First-principles data

We ran HSE06+D3(BJ) on Hf$_{2}$VS$_{4}$Te$_{2}$ [#12] and found that its maximum spin magnetic moment on a single atom is 1.767 Bohr magnetons. When the FeBi$_{2}$SnO$_{6}$ (010) surface [#14] (6.0 Å film) is calculated with HSE12s, the maximum spin magnetic moment on a single atom is 3.559 Bohr magnetons. When the YMnC$_{2}$ (11$\bar{2}$0) surface [#194] (5.0 Å film) is calculated with HISS (remark: doubtful: the result may have an error that comes from the set-up or the analysis), the maximum spin magnetic moment on a single atom is 3.322 Bohr magnetons. We ran r2SCAN+rVV10 on a 2D form of MgNi$_{3}$F$_{8}$ [#166] (2 layers) and found that its maximum spin magnetic moment on a single atom is 1.750 Bohr magnetons. When Ce2GeBr2 [P-3m1] is calculated with rev-vdW-DF2+SOC, the maximum spin magnetic moment on a single atom is 0.766 Bohr magnetons and the maximum absolute local orbital moment is 0.658 Bohr magnetons. We ran HISS on the Al$_{2}$V$_{2}$O$_{7}$ (001) surface [#15] (4.8 Å film) and found that its maximum spin magnetic moment on a single atom is 0.819 Bohr magnetons. When neutral antisite gallium on the phosphorus sublattice (site 3 of 6) in In$_{2}$Ga$_{2}$P$_{3}$As [#6] (32-atom cell) is calculated with LDA, the maximum spin magnetic moment on a single atom is 0.000 Bohr magnetons. When the Pd$_{5}$Ni (110) surface [#123] (3.8 Å film) is calculated with HISS, the maximum spin magnetic moment on a single atom is 1.615 Bohr magnetons. When the Ruddlesden–Popper K$_{2}$NiF$_{4}$ (001) surface (6.5 Å film) is calculated with LDA+U+SOC (remark: not the ground state), the maximum spin magnetic moment on a single atom is 1.841 Bohr magnetons and the maximum absolute local orbital moment is 0.269 Bohr magnetons. When V$_{4}$O$_{3}$F$_{5}$ [#44] is calculated with PBEsol, the maximum spin magnetic moment on a single atom is 1.914 Bohr magnetons. When neutral copper at an interstitial site in TiAgF$_{6}$ [#2] (32-atom cell) is calculated with r²SCAN, the maximum spin magnetic moment on a single atom is 0.812 Bohr magnetons. When a sheet of Ca2MnI6 [P-31m] (2 layers) is calculated with rVV10, the maximum spin magnetic moment on a single atom is 4.540 Bohr magnetons. We ran r2SCAN+rVV10 on the K$_{2}$AuCoO$_{4}$ (010) surface [#38] (4.4 Å film) and found that its maximum spin magnetic moment on a single atom is 1.615 Bohr magnetons. When a neutral missing molybdenum atom in YMoN$_{3}$ [#40] (30-atom cell) is calculated with r²SCAN, the maximum spin magnetic moment on a single atom is 0.459 Bohr magnetons. We ran HISS on a neutral missing strontium atom (site 3 of 3) in Sr$_{3}$CaFe$_{4}$O$_{12}$ [#38] (40-atom cell) and found that its maximum spin magnetic moment on a single atom is 3.636 Bohr magnetons. When V5S8 (C2/m) is measured, the ordered moment is 1.5 μB (for V, neutron diffraction). We ran LDA on V5S8 [C2/m] (remark: doubtful: the moment doesn't fit the electron count, so bands are partly filled on this k-mesh) and found that its maximum spin magnetic moment on a single atom is 1.934 Bohr magnetons.